Calculated properties

- Nb2WReTe8 (Pmm2): rVV10 calculated band gap Eg 0.00 eV
- B2 RuGa (Pm-3m), +1.5% biaxial strain in the (001) plane: r2SCAN calculated band gap Eg 0.00 eV
- ZnCdTe2 (P3m1): HSE06@PBE calculated band gap Eg 1.57 eV
- Al2GaP3 (Cc), +2% uniaxial strain along [100], other dimensions held: PBEsol+D3(BJ) calculated band gap Eg 1.40 eV
- Sn2SiSe3S (Cm), Cm order with 39% unlike pairs: LDA calculated band gap Eg 0.67 eV
- Ti4Mo (I4/m): r2SCAN calculated band gap Eg 0.00 eV
- Ta2PbBaO6 (P4/mmm): WC calculated band gap Eg 0.00 eV
- SiO2 (C2/m): evGW0@PBEsol calculated band gap Eg 9.02 eV; vs observed: SiO2 (P3221): optical gap = 8.5 eV (the onset of absorption, not the exciton's peak, at 80 K, by optical absorption, on a single crystal)